Calculated properties

Calculations on a (100) slab of SnF3 [Fm-3m] (F-terminated, with Sn2F4 beneath, from the bulk band edges) with HSE06 yield an ionization potential of 8.31 eV. Calculations on a (010) slab of VOF2 [P1] (F-terminated, with F and V2OF beneath, from the bulk band edges) with HSE06 yield an ionization potential of 7.88 eV. Calculations on a (001) slab of C9H4FeN2O4 [P21/c] (terminated by H (out of CH2), with N (out of CN), C (out of CH), H (out of CH), C (out of CN), N, CH (out of CH2) and C beneath, from the bulk band edges) with r²SCAN+rVV10 yield an ionization potential of 4.93 eV. Calculations on a (100) slab of NaMoSbO5 [P21/c] (Sb-terminated, with O beneath, from the bulk band edges) with HSE06 yield an ionization potential of 6.20 eV. With HSE06, we obtain for a (010) slab of YTaO4 [P21/c] (O-terminated, with O and YTa beneath, from the bulk band edges) an ionization potential of 8.33 eV. With HSE06, we obtain for a (10-11) slab of NaBaPdH3 [P63/mmc] (terminated by half a plane of Na, with BaH beneath, from the bulk band edges) an ionization potential of 2.94 eV. In experiments on BaS (cubic, Fm-3m), the ionisation energy is 4.9 eV (298 K, photoelectric threshold). With HSE06, we obtain for a (110) slab of B2 BaS (BaS-terminated, with BaS beneath, from the bulk band edges) an ionization potential of 4.50 eV. With HSE06, we obtain for the (01-12) surface of Mn2AlCr3Se8 [R-3m] (ending in half a plane of Mn over 2 Se and AlCr, from the bulk band edges) an ionization potential of 5.76 eV. With r²SCAN+rVV10, we obtain for a (0001) slab of Rb3Au3Sb2 [R-3m] (terminated by half a plane of Rb, with Sb beneath, from the bulk band edges) an ionization potential of 2.93 eV. With r²SCAN+U, we obtain for a (10-11) slab of CsNiF3 [R-3m] (terminated by half a plane of CsF, with Cs beneath, from the bulk band edges) an ionization potential of 6.10 eV. Calculations on a (101) slab of Al2GeSe [I-42d] (terminated by half a plane of Al, with Se beneath, from the bulk band edges) with HSE06 yield an ionization potential of 5.24 eV. Calculations on a (100) slab of Y3ScO6 [Cmc21] (Y-terminated, with 2 O beneath, from the bulk band edges) with HSE06 yield an ionization potential of 4.59 eV. Calculations on the (110) surface of C3H9F6N3O2V2 [P2221] (ending in HF over HF and H2F, from the bulk band edges) with HSE06 yield an ionization potential of 7.37 eV. With r²SCAN, we obtain for a (100) slab of half-Heusler TaCoSn (terminated by half a plane of Co, with TaSn beneath, from the bulk band edges) an ionization potential of 4.44 eV. Calculations on a (11-2) slab of SrHf(AsO4)2 [C2/m] (O-terminated, with O and O beneath, from the bulk band edges) with r²SCAN yield an ionization potential of 7.93 eV. With r²SCAN, we obtain for a (110) slab of pseudocubic Si3P4 [P-43m] (terminated by half a plane of SiP2, with P beneath, from the bulk band edges) an ionization potential of 5.57 eV. Calculations on a (100) slab of CrTiTaO6 [P42nm] (terminated by 3 O, with CrTiTa beneath, from the bulk band edges) with r²SCAN+U yield an ionization potential of 7.55 eV. Calculations on the (100) surface of BiO2 [C2/c] (ending in half a plane of Bi over O, from the bulk band edges) with r²SCAN yield an ionization potential of 5.73 eV. Calculations on a (103) slab of Ba2SrIn2O6 [I4/mmm] (Ba-terminated, with O beneath, from the bulk band edges) with r²SCAN yield an ionization potential of 3.39 eV. Calculations on a (010) slab of α-Mg2P2O7 (Mg-terminated, with Mg and 2 O beneath, from the bulk band edges) with r²SCAN yield an ionization potential of 6.69 eV. In experiments on CsSnI3 (Pnma), the ionisation energy is 5.63 eV (powder, He I UPS after Ar sputtering). With r²SCAN+rVV10, we obtain for the (100) surface of CsSnI3 [P4/mbm] (ending in I over CsSnI, from the bulk band edges) an ionization potential of 4.51 eV. Calculations on a (241) slab of Mg3ZnO4 [Cmmm] (Mg3ZnO4-terminated, with Mg3ZnO4 beneath, from the bulk band edges) with HSE06 yield an ionization potential of 6.34 eV. With r²SCAN+U, we obtain for a (01-12) slab of WMoF6 [R-3] (terminated by half a plane of F, with 2 F and WMo beneath, from the bulk band edges) an ionization potential of 6.31 eV. Calculations on a (100) slab of Sr3AsN [Pnma] (terminated by 2 Sr, with As beneath, from the bulk band edges) with r²SCAN+rVV10 (remark: The ionisation energy lies outside the usual range, so it may be wrong) yield an ionization potential of 1.74 eV. Calculations on a (100) slab of Bi2In4S9 [P21/m] (BiS3-terminated, with BiIn beneath, from the bulk band edges) with HSE06 yield an ionization potential of 7.08 eV. With HSE06, we obtain for the (10-14) surface of HgCdO2 [R-3m] (ending in O over HgCd, from the bulk band edges) an ionization potential of 7.31 eV. With r²SCAN, we obtain for the (110) surface of MgSc2S4 [Fd-3m] (ending in half a plane of S over half a plane of Sc, half a plane of S and MgScS2, from the bulk band edges) an ionization potential of 6.50 eV. With r²SCAN+rVV10, we obtain for a (001) slab of AgMg2InSe4 [Cm] (Se-terminated, with In beneath, from the bulk band edges) an ionization potential of 4.84 eV. Calculations on the (100) surface of Ag2SnTeS2 [Cmc21] (ending in Ag over S, from the bulk band edges) with HSE06 yield an ionization potential of 5.70 eV. With HSE06, we obtain for a (10-11) slab of Ba7CaIr2O12 [R32] (Ba-terminated, with O beneath, from the bulk band edges) (remark: The ionisation energy lies outside the usual range, so it may be wrong) an ionization potential of 3.61 eV. Calculations on a (100) slab of CdZnSe2 [P-4m2] (ZnSe-terminated, with CdSe beneath, from the bulk band edges) with HSE06 yield an ionization potential of 6.26 eV. With r²SCAN, we obtain for a (001) slab of BaAgP3O9 [P212121] (O-terminated, with O and BaO beneath, from the bulk band edges) an ionization potential of 5.61 eV.